Computed values

Formula; Space group; Method; Computed electronic band gap [eV]; experiment
rhombohedral sodium bismuth disulfide; R-3m; GW (G0W0 from PBE); 2.1; NaBiS2 (alloy, Fm-3m): band gap = 1.4 eV (nanostructure, optical absorption)
tetragonal strontium aluminum niobate; P4/mmm; LAK; 0.8; -